Calculated properties

Formula, Space group, Case, Theory, Remark, Result, measured
AlIn7As5Sb3, Pm, "phosphorus incorporated on the antimony sublattice (P_Sb) (site 1 of 3), 1 of 6 replaced", PET-MAD-S 1.6 (machine-learned potential), -, substitutional energy -0.18 eV, -
CaNbRh2 intermetallic, P4/mmm, "(110) surface plane, 4.4-Å-thick slab", rVV10, -, surface energy 1.41 J/m², -
rubidium palladium silver fluoride (Rb2PdAgF6), I4/mmm, -, r²SCAN, -, DOS near E_F (about ±0.4 eV) 0.310 states/eV per atom, -
BaPd2Ga intermetallic, R-3m, "(11-20) surface plane, 8.8-Å-thick slab", PET-OMat-S (machine-learned potential), -, surface energy 0.73 J/m², -
silicon, C2/m, "(110) surface plane, slab thickness 10.8 Å, H-passivated", PET-MAD-S 1.6 (machine-learned potential), -, surface energy referenced to the bulk and molecular H2 0.163 J/m², -
Ir4CuAl5, P4/mmm, -, GGA-PBEsol, -, DOS near E_F (about ±0.2 eV) 0.198 states/eV per atom, -
Mg6La2Ge3, P-62m, "(10-10) surface, 7.1 Å film", TM, doubtful, DOS near E_F (about ±0.2 eV) 0.405 states/eV per atom, -
MgYHgTl, F-43m, "(110) surface, 15.3 Å film", HISS+SOC, doubtful: it includes the strain energy of another functional's geometry, surface energy 0.81 J/m², -
CrSb3S8, R-3m, "free-standing 2D crystal, layer count 2", MS0, -, net magnetization 0.15 Bohr magnetons per atom, -
Ti2Sn intermetallic, Cmcm, -, BEEF-vdW, -, DOS near E_F (about ±0.2 eV) 1.206 states/eV per atom, -
Ca2MgTl4Al2, C2/m, -, BEEF-vdW, doubtful: it includes the strain energy of another functional's geometry, ΔH_f -0.04 eV atom⁻¹, -
Zn3STe2, Cc, -, vdW-DF-cx, doubtful: it includes the strain energy of another functional's geometry, ΔH_f -0.47 eV atom⁻¹, -
Fr5BrClI3, Cm, -, SOGGA, -, theoretical electronic band gap 3.54 eV, -
strontium platinum hydride (SrPtH4), Immm, "(001) surface plane, 7.0-Å-thick slab", GGA-PBEsol, -, E_vac − E_VBM 6.01 eV, -
Mg3Y3PdCu2 intermetallic, P-62m, -, GGA-PBEsol, -, elastic stiffness constant C33 78.92 GPa; elastic stiffness constant C44 29.94 GPa; VRH Poisson's ratio 0.372; v_L (polycrystal) 4.294 km/s; transverse wave speed c_T in a polycrystalline solid 1.936 km/s; Debye temperature from elastic constants 236.0 K, -
PtTeS4, P-1, -, HSE06+D3(BJ), doubtful, theoretical electronic band gap 0.54 eV, -
SmTl, Pm-3m, "(110) surface, 5.5 Å film", r²SCAN, -, workfunction 2.99 eV, -
U4Re7Si6, Im-3m, "Al substituting for Si, 1 in 12", r²SCAN, -, cell parameter a 8.226 Å; avg. dopant–NN distance (5 neighbors) 2.633 Å; change in cell volume per atom 0.371 %, -
ordered WSe1.5Te0.5, Pmm2, "neutral selenium self-interstitial (Se_i), 24 atoms per supercell", HSE, -, theoretical largest gap near E_F 1.009 eV; theoretical electronic gap between occupied and empty levels 1.009 eV, -
yttrium palladium gallium germanide (Y2Pd4GaGe3), C222, "arsenic incorporated on the germanium sublattice (As_Ge) (4-fold site), 1 of 9 replaced", GGA-PBEsol, -, substitutional energy 0.12 eV, -
zirconium zinc nitride (Zr4ZnN3), P6_3/mmc, "magnesium incorporated on the zinc sublattice (Mg_Zn), 1 of 6 replaced", r²SCAN+rVV10, -, substitutional energy 0.59 eV, -
ordered InP0.75Sb0.25, R3m, "neutral phosphorus vacancy (V_P) (site 3 of 3), 32 atoms per supercell", r²SCAN, -, mean outward displacement of first-shell atoms from the defect site -0.334 Å; maximum change in position of a host atom 1.243 Å, -
strontium iridium cobalt boride (SrIrCoB2), I-4m2, "(100) surface plane, 3.7-Å-thick slab", r²SCAN+rVV10, -, surface energy 2.11 J/m², -
TaAu4, C2/m, -, r²SCAN, -, cell parameter a 9.040 Å; cell parameter along the b axis 4.231 Å; lattice parameter c 6.394 Å, -
cinnabar cadmium telluride, P3_121, "nickel incorporated on the cadmium sublattice (Ni_Cd), x_Ni = 8.33%", r²SCAN, doubtful, total magnetization of the cell 2 μB; largest local magnetic moment (spin contribution) 1.339 μB, -
CrFe2Ga, F-43m, -, GGA-PBEsol, doubtful, net magnetization 0.60 Bohr magnetons per atom, "CrFe2Ga (L2_1, Fm-3m): saturation moment per atom 0.65 μB"
Ga2CuAsSe2, Cmc2_1, "(010) surface plane, 10.3-Å-thick slab", HSE, -, theoretical minimum vertical band gap 1.638 eV, -
CeKSiS4, P2_1/m, "nitrogen incorporated on the sulfur sublattice (N_S) (site 2 of 3), x_N = 6.25%", HSE, doubtful, theoretical largest gap near E_F 1.770 eV, "undoped CeKSiS4 (P21/m): optical gap 2.68 eV (powder, diffuse reflectance)"
epsilon-tungsten semicarbide, -, -, N12, -, DOS near E_F (about ±0.4 eV) 0.553 states/eV per atom, -
barium iridium nickel silicide (BaIrNiSi2), I-4m2, "cobalt incorporated on the nickel sublattice (Co_Ni), 1 of 5 replaced", r²SCAN, -, DOS near E_F (about ±0.4 eV) 0.458 states/eV per atom, -
MgZrZn2 intermetallic, Fm-3m, "(110) surface plane, 11.5-Å-thick slab", r²SCAN, -, DOS near E_F (about ±0.2 eV) 0.497 states/eV per atom, -
TiHf2S2Se4, -, "bismuth incorporated on the sulfur sublattice (Bi_S) in a sheet, 1 of 6 replaced", r²SCAN+rVV10+SOC, doubtful, workfunction 5.36 eV, -